Calculated properties

## Ac2C2N (I41/amd)
r2SCAN+rVV10 results
volumetric mass density: 8.38 g/cm3
decomposition energy (negative if stable): 58 meV/atom
atomization energy per atom: 6.22 eV per atom
N(EF): 0.24 per eV per atom

## MnAuHg (I4mm), double counting: fixed, kelvin: 600
r2SCAN+DMFT at 600 K with a fixed double counting results
magnetic-ion share of the DMFT DOS at the gap edge where that share is smaller (0 if gapless or if a wide band sets the gap): 0.00 %

## Nb2S (P4/nmm)
r2SCAN+D4 results
volume per atom: 17.3 A^3/atom

## Cs2SnF4 (Cmcm)
hybrid DFT (HSE06) results
theoretical energy band gap: 2.71 eV

## LiPt2Be (Fm-3m)
DFT (PBEsol) results
net magnetic moment μ: 0.00 μB per atom

## AgAu2TaTe4 (P4/n)
r2SCAN+rVV10 results
heat of formation: 0.04 eV per atom

## K2AgSbO4 (P4/mmm)
hybrid DFT (HSE06) results
theoretical energy band gap: 1.44 eV

## Sr2ZnO2Se (R3m)
DD-r2SCANH with spin-orbit coupling results
theoretical energy band gap: 4.10 eV

## NaNi2InTe2 (P63/mmc)
DFT (r2SCAN) results
bulk modulus K: 53 GPa

## AsTeSe2 (P1)
r2SCAN+rVV10 results
theoretical minimum direct band gap: 1.10 eV

## ScSiSe (P4/nmm)
r2SCAN+rVV10 results
bulk modulus K: 89 GPa

## lanthanum tantalate (LaTaO4) (C2/c)
HSEsol results
remark: without LO-TO splitting
highest Γ-point phonon frequency: 821 cm⁻¹
experimental value: LaTaO4 (P21/c): highest zone-centre phonon 832 cm⁻¹ (polycrystal, 97.5% dense, infrared reflectivity fit)